Computed values

Crystal & Symmetry & Case & Functional & Remark & Result & lab value \\
\hline
Ga₂SiTe & #122 & +1% [001] uniaxial strain & TPSSh & - & calculated smallest direct gap 1.566 eV & - \\
ZrSn₃S₄Se₄ & #156 & - & DD-r2SCANH & - & calculated smallest direct gap 1.226 eV & - \\
LiCuS & #194 & - & SCAN & - & calculated smallest direct gap 1.325 eV & - \\
double perovskite Cs2AgInF6 & Fm-3m & - & DFT (PBEsol) & - & calculated smallest direct gap 1.860 eV & - \\
Ga₄GeP₂Se & #121 & - & GW (G0W0@HSE06) & - & calculated smallest direct gap 2.124 eV & - \\
FrCsPb₂F₆ & #225 & (111)-plane biaxial strain: -0.8% & DFT (PBEsol) & - & calculated smallest direct gap 2.580 eV & - \\
MgSe2 & R-3m & +3.6% biaxial strain in the (0001) plane & HSE06 hybrid DFT & - & calculated smallest direct gap 1.249 eV; strain energy 17.52 meV per atom; mean in-plane normal stress in the tension-positive convention 2.964 GPa & - \\
In2Te5 & I4/m & - & r2SCAN meta-GGA & - & calculated smallest direct gap 1.392 eV & - \\
KNaCdSnS₄ & #82 & - & revPBE0+SOC & - & calculated smallest direct gap 3.834 eV & - \\
Pb₃SiO₈ & #148 & - & HLE17 & doubtful: the gap is so narrow that the bands may be crossed or inverted & calculated smallest direct gap 0.308 eV & - \\
Al₂NP & #26 & - & MN12-L & - & calculated smallest direct gap 1.497 eV & - \\
SrVNO₂ & #46 & at the lattice parameters of SrNbNO₂ & evGW@r2SCAN & - & calculated smallest direct gap 3.860 eV & - \\
CdHg₂Zn₂Se₅ & #160 & - & HISS+SOC & - & calculated smallest direct gap 1.083 eV; hole eff. mass (directional harmonic avg.) 0.200 mₑ & - \\
GaAl3BAs5 & R3m & - & DD-r2SCANH+SOC & - & calculated smallest direct gap 0.881 eV & - \\
ordered Mo₀.₂₅W₀.₇₅Te₂ & #187 & - & GLLB-SC & - & calculated smallest direct gap 1.456 eV & - \\
ordered Mg₀.₇₅Zn₀.₂₅O & #221 & at p = 20 GPa & HSEsol & - & calculated smallest direct gap 6.165 eV & - \\
Al₄NPAs₂ & #6 & - & HSEsol & - & calculated smallest direct gap 0.392 eV & - \\
Al₆P₅As & #115 & +0.8% [001] uniaxial strain & RS-DDH & - & calculated smallest direct gap 2.215 eV & - \\
NaAsF₆ & #148 & - & WC & - & calculated smallest direct gap 4.928 eV & - \\
SnPb3F4Br4 & Cm & - & evGW0@r2SCAN & - & calculated smallest direct gap 3.882 eV & - \\
ordered AgBr₀.₂I₀.₈ & #139 & (110)-plane biaxial strain: +2% & HLE17 & - & calculated smallest direct gap 3.199 eV & - \\
tetragonal LaVO4 & I41/amd & - & HSE06 hybrid DFT & - & calculated smallest direct gap 4.703 eV & - \\
RbNaOsO₄ & #82 & - & WC & - & calculated smallest direct gap 1.320 eV & - \\
ordered In₀.₂₅Ga₀.₇₅As & #38 & - & r2SCAN0 & - & calculated smallest direct gap 1.768 eV & In0.25Ga0.75As (alloy, F-43m): band gap 1.18 eV (film, strained on GaAs, optical measurement) \\
chalcopyrite AgAlS₂ & - & +2.4% biaxial strain in (110), no Poisson relaxation & DFT (PBEsol) & - & calculated smallest direct gap 1.651 eV & unstrained AgAlS2 (I-42d): band gap 3.13 eV (single crystal, room-temperature gap) \\
Cd2Mg3SSe4 & R3m & - & HSE06 hybrid DFT & - & calculated smallest direct gap 2.349 eV & - \\
HgO & #59 & - & MS-PBEl & - & calculated smallest direct gap 1.119 eV & - \\
CdAl2Se4 & P-42m & - & DFT (PBEsol) & - & calculated smallest direct gap 1.801 eV & CdAl2Se4 (I-4): band gap 3.08 eV (13 K, optical energy gap) \\
CdSe & #136 & at the lattice parameters of CdS & DD-r2SCANH & - & calculated smallest direct gap 2.459 eV & unstrained CdSe (hexagonal, P63mc): band gap 1.7 eV \\
SrCaZrPbO₆ & #146 & -0.8% [11̄00] uniaxial strain & HSE06 hybrid DFT & - & calculated smallest direct gap 4.095 eV & - \\
Ca₂AlGaSb₂O₁₀ & #5 & - & HISS+SOC & - & calculated smallest direct gap 5.717 eV & - \\
Sr₂RuH₆ & #225 & - & DFT-LDA & - & calculated smallest direct gap 2.200 eV & - \\